Computed values

PET-OMAD-S (machine-learned potential) gives cubic KAg3Cl4 (potassium silver chloride) (Pm-3m) a bulk modulus of 43 GPa.

PET-OMAD-S (machine-learned potential) predicts that hexagonal Hf3NbB8 (hafnium niobium boride) (P6/mmm) has a bulk modulus of 230 GPa.

DFT (PBEsol) gives 3C-SiC (F-43m) (-1.6% uniaxial strain along [110]) a bulk modulus of 232 GPa. Experiment gives unstrained SiC (β (cubic), F-43m) a bulk modulus of 224 GPa.

DFT (PBEsol) predicts that alpha-GeTe (R3m) (+1.5% biaxial strain in the (0001) plane) has a bulk modulus of 41 GPa. When unstrained GeTe (R3m) is measured, the bulk modulus is 36.7 GPa (resonant ultrasound spectroscopy at room temperature).

PET-MAD-S 1.6 (machine-learned potential) gives rhombohedral intermetallic RuAl6 (R-3) a bulk modulus of 119 GPa.

DFT (PBEsol) gives Bi-I a bulk modulus of 39 GPa. When it is measured, the bulk modulus is 31.5 GPa (298 K, isothermal).

PET-OMAD-S (machine-learned potential) predicts that cubic In3BSb4 (P-43m) has a bulk modulus of 52 GPa.

DFT (PBEsol) gives tetragonal ZrSiO (P4/nmm) a bulk modulus of 186 GPa.

DFT (PBEsol) gives β-BeO a bulk modulus of 206 GPa. In the lab, BeO (P63mc) shows a bulk modulus of 240 GPa.

DFT (PBEsol) predicts that tetragonal HfZrCSi (P4/mmm) has a bulk modulus of 161 GPa.

PET-OMAD-S (machine-learned potential) predicts that cubic YPtSb (yttrium platinum antimonide) (F-43m) has a bulk modulus of 105 GPa.

DFT (PBEsol) predicts that chalcopyrite AgInS2 (I-42d) has a bulk modulus of 63 GPa. In the lab, AgInS2 (I-42d) shows a bulk modulus of 54.1 GPa (chalcopyrite).

PET-OMAD-S (machine-learned potential) predicts that cubic K4H3Cl (Pm-3m) has a bulk modulus of 19 GPa.

DFT (r2SCAN) predicts that orthorhombic intermetallic TaWAl6 (Cmmm) has a bulk modulus of 151 GPa.

PET-OMAD-S+D3(BJ) (machine-learned potential) gives ScY2GaN4 (R-3m) a bulk modulus of 188 GPa.

DFT (PBEsol) predicts that cubic intermetallic NbRu2Al (Fm-3m) has a bulk modulus of 250 GPa.